DFT results

When a freestanding sheet of ordered GeS<sub>0.5</sub>Se<sub>0.5</sub> (Pmc2<sub>1</sub>) (1L nanosheet) is calculated with rev-vdW-DF2, the electron affinity is 3.48 eV.
When magnesium germanium nitride (11-20) (P3m1) (thickness t = 6.4 Å) is calculated with PBE0@PBE, the electron affinity is 3.27 eV.
When a (110)-oriented surface of TiRuTe (titanium ruthenium telluride) (F-43m) (thickness t = 10.7 Å) is calculated with DFT (PBEsol), the electron affinity is 3.84 eV.
We ran BLYP on a (11-20)-oriented surface of ScInO<sub>3</sub> (scandium indium oxide) (R3c) (thickness t = 8.1 Å) and found that its electron affinity is 4.09 eV.
We ran BLYP on ordered In<sub>0.5</sub>Ga<sub>0.5</sub>As (11-20) (P3m1) (thickness t = 4.1 Å) and found that its electron affinity is 3.29 eV.
When a freestanding sheet of portlandite CaH<sub>2</sub>O<sub>2</sub> (2-layer slab) is calculated with optB86b-vdW, the electron affinity is 1.55 eV.
We ran DFT (PBEsol) on the (100) surface of MgPbO2 (P4/nmm) (8.0 Å film) and found that its electron affinity is 3.16 eV.
We ran DFT-LDA on a (110) film of GaP (about 8 Å thick) and found that its electron affinity is 4.45 eV.
When a sheet of SrH4O3 (Pmc21) (1 layer) is calculated with PBE+D3(BJ), the electron affinity is 1.37 eV.
When a (010)-oriented surface of PbSnTe<sub>2</sub> (lead tin telluride) (C2/m) (thickness t = 4.6 Å) is calculated with DFT (PBE), the electron affinity is 3.66 eV.
When arsenopyrite-type RuSbTe (001) (thickness t = 6.1 Å) is calculated with DFT (PBEsol), the electron affinity is 4.65 eV.
When a freestanding sheet of tungsten disulfide (P6<sub>3</sub>/mmc) (3-layer slab) is calculated with DFT (PBE), the electron affinity is 3.83 eV. Experimentally, WS2 (R3m) has an electron affinity of 3.62 eV (film, 1 layer, inverse photoemission with UPS).
We ran PBE0@PBE on α-germanium telluride (11-20) (R3m) (thickness t = 10.4 Å) and found that its electron affinity is 3.85 eV. Experimentally, GeTe (R3m) has an electron affinity of 4.2 eV (2e+20 carriers per cm³, from Al-Al2O3-GeTe junction, tunnelling).
We ran DFT (PBEsol) on a (10-10)-oriented surface of Mg<sub>2</sub>CdO<sub>3</sub> (magnesium cadmium oxide) (P-3m1) (thickness t = 5.4 Å) and found that its electron affinity is 2.33 eV.
We ran PBEsol+D3 on a freestanding sheet of ε-gallium telluride (P-6m2) (1L nanosheet) and found that its electron affinity is 3.70 eV.
We ran optB88-vdW on a freestanding sheet of ordered PtS<sub>0.5</sub>Se<sub>1.5</sub> (Pm) (1L nanosheet) (remark: doubtful) and found that its electron affinity is 4.78 eV.
We ran r²SCANh on ordered InP<sub>0.6</sub>Sb<sub>0.4</sub> (100) (I-4m2) (thickness t = 8.7 Å) and found that its electron affinity is 3.72 eV.
We ran DFT (PBE) on a freestanding sheet of VReSe<sub>2</sub>S<sub>2</sub> (remark: doubtful) and found that its electron affinity is 4.29 eV.
When a sheet of PbSnO2 (P4mm) (1 layer) is calculated with rev-vdW-DF2 (remark: doubtful), the electron affinity is 3.40 eV.
When a freestanding sheet of lanthanum iodide (R-3) (2-layer slab) is calculated with HSE06@PBE, the electron affinity is 2.38 eV.
When ordered Ge<sub>0.5</sub>Sn<sub>0.5</sub>O<sub>2</sub> (010) (Cmmm) (thickness t = 10.0 Å) is calculated with vdW-DF, the electron affinity is 6.21 eV.
We ran HSE03 on the (001) surface of LiSbS2 (C2/c) (10.9 Å film) (remark: doubtful: the k-points may have missed a band edge, or a crossing of bands) and found that its electron affinity is 4.15 eV.
We ran DFT (PBE) on a (110)-oriented surface of galena (lead sulfide) (thickness t = 16.7 Å) and found that its electron affinity is 3.47 eV. Experiment gives PbS (Fm-3m) an electron affinity of 4.6 eV (300 K).
When a film, in (110) orientation, of potassium chloride (approx. thickness 8 Å, Na instead of the outermost K) is calculated with DFT (PBEsol), the electron affinity is 2.63 eV.